Computed values

r2SCAN+SOC run on Nb₃Si₂ (P4/mbm, No. 127), Sb_{Si} defect, substitution level 1/12 finished: density of states within about 0.4 eV of the Fermi level = 0.559 states/eV per atom
SOGGA run on La₅As₄Bi (R-3m, No. 166) finished: density of states within about 0.4 eV of the Fermi level = 0.226 states/eV per atom
DFT-PBEsol run on Al₆AgNiTi₄ (Imm2, No. 44), V_{Al}× defect (site 2 of 6), cell size N_atoms = 24 finished: density of states within about 0.4 eV of the Fermi level = 0.800 states/eV per atom, spin polarisation near the Fermi level = -0.99 %, net spin moment of the cell = 0.724 μB, largest spin moment on one atom = 0.144 μB
DFT-PBEsol run on RuB₂ (Pmmn, No. 59) finished: density of states within about 0.4 eV of the Fermi level = 0.256 states/eV per atom, shear modulus (Hill average) = 176.2 GPa, Young's modulus (Hill average) = 443.1 GPa, Poisson's ratio (Hill average) = 0.257, longitudinal speed of sound in a polycrystal = 8.377 km/s, transverse speed of sound in a polycrystal = 4.789 km/s [expt.: Young's modulus = 366 GPa (polycrystal, nanoindentation)]
DFT-HSE06 run on gersdorffite (NiAsS) (P2₁3, No. 198), V_{S}× defect, cell size N_atoms = 24 finished: density of states within about 0.4 eV of the Fermi level = 0.391 states/eV per atom
DFT-PBEsol run on Sr4SbP2 (I-42d) finished: density of states within about 0.4 eV of the Fermi level = 0.763 states/eV per atom
DFT-HSE06 run on NbZrSb (Pnma, No. 62) finished: density of states within about 0.4 eV of the Fermi level = 0.375 states/eV per atom
WC run on Ta₄CN (C2/m, No. 12), Hᵢ× defect, cell size N_atoms = 36 finished: density of states within about 0.4 eV of the Fermi level = 0.367 states/eV per atom